Calculated properties

In3AlGa2N6 (space group P31m, No. 157), +3% uniaxial strain parallel to [0001] | DFT (PBEsol) | volume 13.4 Å^3/atom
Ba3Zr2TiO9 (space group P4/mmm, No. 123), -0.5% uniaxial strain parallel to [110] | MACE-MPA-0 (machine-learned potential) | volume 14.7 Å^3/atom
Ge5Si3 (space group R3m), +1.5% uniaxial strain along [0001] | DFT (PBEsol) | volume 21.8 Å^3/atom
InCu3O2 (space group P2), +2.4% biaxial strain in the (001) plane | PET-MAD-S 1.6 (machine-learned potential) | volume 15.3 Å^3/atom
RuNiSi2 (space group P21, No. 4), +1.6% biaxial strain parallel to (100) | DFT (PBE) | volume 12.5 Å^3/atom
ZrVMnOs (space group F-43m, No. 216) | PBE+rVV10L | volume 14.8 Å^3/atom
Zr5TaC4 (space group P3m1, No. 156) | DFT (PBE) | volume 15.5 Å^3/atom
xenotime YPO4 (space group I41/amd, No. 141) | DFT (PBE) | volume 12.3 Å^3/atom [expt.: volume 11.87 Å³/atom (diffraction)]
Sc3In2N5 (space group R-3m, No. 166), +3% biaxial strain parallel to (0001) | PET-MAD-S 1.6 (machine-learned potential) | volume 12.3 Å^3/atom
SnSi3O8 (space group Cmmm, No. 65), -1.6% uniaxial strain parallel to [001] | PET-OMat-S (machine-learned potential) | volume 9.1 Å^3/atom
CdZnP2S6 (space group C2), +2% biaxial strain in the (001) plane | PBE+D3(BJ) | volume 21.1 Å^3/atom
Rh5B4 (space group P63/mmc, No. 194), -0.5% uniaxial strain parallel to [11-20] | DFT (PBEsol) | volume 10.7 Å^3/atom [expt.: unstrained Rh5B4 (P63/mmc): volume 10.72 Å³/atom (diffraction)]
NaLiC2 (space group C2/c) | DFT (PBE) | volume 15.0 Å^3/atom
α-Ga2O3 (space group R-3c), -2.4% uniaxial strain along [11-20] | PET-OMAD-S (machine-learned potential) | volume 9.6 Å^3/atom [expt.: unstrained Ga2O3 (C2/m): volume 10.44 Å³/atom (273 K, diffraction)]
Ni3Si (space group Pm-3m, No. 221) | DFT (PBEsol) | volume 10.4 Å^3/atom
AlB3N4 (space group P-6m2), at 8 GPa | GFN1-xTB (tight binding) | volume 9.1 Å^3/atom
In5Ga2PAs6 (space group R3m, No. 160) | GFN1-xTB (tight binding) | volume 26.1 Å^3/atom
Li4InVO6 (space group Cm, No. 8), -1% biaxial strain parallel to (001) | DFT (PBE) | volume 12.0 Å^3/atom
TaNbCN (space group P3m1, No. 156), +1% biaxial strain parallel to (0001) | PET-OMat-S (machine-learned potential) | volume 11.2 Å^3/atom
TiO2 (space group Pca21, No. 29), 7.5 GPa | DFT-LDA | volume 8.7 Å^3/atom [expt.: TiO2 (P42/mnm) at ambient pressure: volume 10.38 Å³/atom (diffraction)]
cubic perovskite BaSnO3, +1.5% uniaxial strain parallel to [110] | PBE+rVV10L | volume 14.6 Å^3/atom [expt.: unstrained BaSnO3 (Pm-3m): volume 13.87 Å³/atom (diffraction)]
Nb2V3Mo3 (space group Pmm2) | DFT (PBE) | volume 15.5 Å^3/atom
In2CN (space group R-3m) | DFT-LDA | volume 13.0 Å^3/atom
InGaPAs (space group P3m1), -2.4% biaxial strain in the (0001) plane | GFN1-xTB (tight binding) | volume 23.6 Å^3/atom